First-principles data

compound	symmetry	system	theory	remark	result	expt.
GaAl2PSb2	Cm	-	PBEsol	-	average nearest-neighbor distance at the 4-coordinate P site 2.403 Å	-
B2 LuIr	-	-	PBEsol+SOC	-	calculated energy gap 0.0 eV	-
Ag1 Al2 Ti1	P4/mmm	-	PBEsol	-	directionally averaged resistivity–mean free path product 13.93 10⁻¹⁶ Ω m²; in-plane ρ_0 × λ (⊥ c) 17.19 10⁻¹⁶ Ω m²; c-axis resistivity scaling figure of merit (ρ_0λ) 10.10 10⁻¹⁶ Ω m²; Poisson's ratio (Hill) 0.270; longitudinal wave speed c_L in a polycrystal 6.104 km s⁻¹; shear sound speed (polycrystalline) 3.428 km s⁻¹	-
Bi2 Se1 Te3 Tl2	Cm	-	PET-OMAD-S (machine-learned potential)	-	arithmetic mean of the Voigt and Reuss shear moduli 15.93 GPa; isotropic Young's modulus in the Voigt–Reuss–Hill (VRH) scheme 41.05 GPa; maximum phonon frequency at Γ (simulation cell) 122.3 cm^-1; mixing energy relative to TlBiSe₂ and TlBiTe₂ in the R3̄m structure 4.095 meV per atom; Poisson's ratio (Hill) 0.288; longitudinal wave speed c_L in a polycrystal 2.543 km s⁻¹	-
Ge2 Ta1 Zr1	P4/mmm	-	MACE-MPA-0 (machine-learned potential)	-	lowest zone-center optical phonon frequency (negative if imaginary) 58.80 cm^-1	-
B2 MgSc	-	-	PBEsol	-	crystallographic density D_x 2.543 g/cm³; average nearest-neighbor distance 3.085 Å; a-axis length 3.563 Å; average nearest-neighbor distance at the 8-coordinate Sc site 3.085 Å	a = 3.597 Å (CsCl type, 298 K)
wurtzite ZnS	P6₃mc	under biaxial strain of +3% in the (0001) plane	PBEsol	-	a-axis length 3.894 Å; unit-cell parameter c 6.094 Å; crystallographic density D_x 4.043 g/cm³; average nearest-neighbor distance 2.333 Å; smallest first-neighbour distance of sulfur 2.333 Å; maximum first-shell bond length around sulfur 2.359 Å	unstrained ZnS (hexagonal, P63mc): a = 3.823, c = 6.261 Å (299 K); unstrained ZnS (wurtzite 2H, P63mc): density 4.09 g/cm³ (X-ray density)
C2 Nb1 Ta1	P3̄m1	-	PBEsol	-	near-Fermi-level density of states (DOS, window half-width ≈ 0.2 eV) 0.457 states/eV per atom; mean Fermi speed 4.232 10⁵ m/s; arithmetic mean of the Voigt and Reuss shear moduli 168.6 GPa; isotropic Young's modulus in the Voigt–Reuss–Hill (VRH) scheme 426.4 GPa; elastic stiffness coefficient c11 517.4 GPa; elastic stiffness coefficient c12 142.9 GPa	-
Al1 Ir1 Ti1	I4mm	-	PBE	-	calculated energy gap 0.0 eV	-
ScNi2Ga	Fm-3m	-	LDA	-	volume 13 Å3/atom	volume 13.67 Å³/atom (diffraction)
dolomite-type CaB₂SnO₆	-	-	PET-OMAD-S (machine-learned potential)	-	volume 11 Å3/atom	volume 10.96 Å³/atom (diffraction)
B3 BeS	-	-	AM05	-	calculated energy gap 3.0 eV	band gap 5.5 eV
Al1 Ba1 Ge1 H1	P3m1	uniaxial strain ε = -1.6% along [0001]	PBEsol	-	elastic stiffness coefficient c33 63.07 GPa; elastic stiffness coefficient c44 45.98 GPa; strain energy per atom 0.980 meV per atom; uniaxial normal stress (compression negative) -0.873 GPa; Poisson's ratio (Hill) 0.188; longitudinal wave speed c_L in a polycrystal 4.708 km s⁻¹	-
zinc-blende GaP	F-43m	-1.5% biaxial strain in the (001) plane	r2SCAN	-	hole effective mass (harmonic mean over directions) 0.228 m₀; strain energy per atom 4.462 meV per atom; average in-plane stress (tensile positive) -2.364 GPa	unstrained GaP (F-43m): hole mass 0.5 m_e (298 K)
cubic BAs	F4̄3m	under biaxial strain of -1.5% in the (001) plane	GFN1-xTB (tight binding)	-	calculated energy gap 1.1 eV	unstrained BAs (zincblende, F-43m): band gap 1.82 eV
antifluorite Rb₂Te	-	-	PBEsol0	-	calculated min. direct gap 3.425 eV	-
O1 Zn1	-	under biaxial strain of -0.75% in the (0001) plane	PBE	-	electron effective mass 0.15 m₀	unstrained O1 Zn1 (P63mc): electron mass 0.24 m_e (298 K)
Hf1 Se1 Te1	R3m	-	PBE+D3(BJ)	doubtful	near-Fermi-level density of states (DOS, window half-width ≈ 0.2 eV) 0.273 states/eV per atom	-
tetragonal Pt₂Si	-	uniaxial strain ε = +2.25% along [100]	vdW-DF-C09	-	volume 16 Å3/atom	unstrained Pt2Si (I4/mmm): volume 15.49 Å³/atom (diffraction)
rorisite (CaFCl)	P4/nmm	under biaxial strain of -3% in the (001) plane	PBEsol	doubtful	hole effective mass (harmonic mean over directions) 5.131 m₀	-
Ag2 Co1 Ti1	P4mm	-	PBE	doubtful: it includes the strain energy of another functional's geometry	formation energy from the elements 0.0 eV/atom	-
TaSiC2	P-6m2	-	PBEsol	-	bulk modulus B 217 GPa	-
D022-TiGa₃	I4/mmm	-	PBEsol	-	near-Fermi-level density of states (DOS, window half-width ≈ 0.2 eV) 0.356 states/eV per atom; mean Fermi speed 5.557 10⁵ m/s; unscreened plasma energy averaged over polarisation directions 4.635 eV; intraband plasma frequency ω_p (E ∥ ab) 4.814 eV; c-axis Drude plasma frequency 4.255 eV; directionally averaged resistivity–mean free path product 14.38 10⁻¹⁶ Ω m²	-
C4 Nb3 Ti1	Pm3̄m	-	PBEsol	-	formation energy from the elements -0.7 eV/atom	-